Simulation summary

crystal & symmetry & case & measured & theory & cell volume per atom [A^3/atom] \\
\hline
Cu4Si & Cmmm & - & - & PET-MAD-S 1.6 (machine-learned potential) & 13 \\
NiAs-type barium oxide & P6₃/mmc & -1% biaxial strain in the (10-10) plane & - & rigid-ion Morse (force field) & 21 \\
orthorhombic LuO₃ & Cmcm & -1% biaxial strain in the (001) plane & - & r²SCAN+rVV10 & 11 \\
rhombohedral Ga₂HgSe₂ & R3̄m & - & - & r2SCAN & 28 \\
rhombohedral Al₂ScYN₄ & R3m & -2.4% biaxial strain in the (10-10) plane & - & r2SCAN & 10 \\
orthorhombic Cd₃Mg₂Se₂Te₃ & Imm2 & at 2 GPa & - & PBEsol & 30 \\
B2 RuAl & Pm-3m & - & volume 13.39 Å³/atom (diffraction) & r2SCAN & 13 \\
L12 TaIr3 & Pm-3m & - & volume 14.67 Å³/atom (diffraction) & vdW-DF-cx & 15 \\
hexagonal Al₃CdY₃Ge₂ & P6̄2m & - & - & r2SCAN & 21 \\
LuPtP & Amm2 & - & - & HSE12s & 18 \\
hexagonal BaSi₂ (barium disilicide) & P6/mmm & -1% biaxial strain in the (11-20) plane & unstrained BaSi2 (P6/mmm): volume 26.87 Å³/atom (diffraction) & PBEsol & 24 \\
trigonal Sc₃C₂ & P3̄m1 & - & - & r2SCAN & 17 \\
orthorhombic Pd₄Eu₂AsP₃ & Amm2 & - & - & PBEsol & 17 \\
tetragonal ReK₂RbO₄ & I4̄ & +1.6% biaxial strain in the (001) plane & - & r2SCAN & 20 \\
SrPbCl4 & P4/mmm & - & - & PBEsol & 28 \\
KRb3Pt2H4 & P-4m2 & - & - & AM05 & 26 \\